Simulation summary

| formula | symmetry | theory | volume per atom [Å^3/atom] | observed |
|---|---|---|---|---|
| Ca8Ge7VO24 | P-1 | r2SCANh | 10.3 | - |
| CdC5N4H5Cl3 | P21/c | r2SCAN+rVV10 | 12.4 | volume 13.74 Å³/atom (298 K, diffraction) |
| monoclinic Sr₂CoWO₆ | C2/m, monoclinic | r2SCAN+U | 12.5 | Sr2CoWO6 (P21/c): volume 12.39 Å³/atom (diffraction) |
| anti-Ruddlesden-Popper Sr₄P₂O | I4/mmm, tetragonal | r2SCAN | 26.4 | - |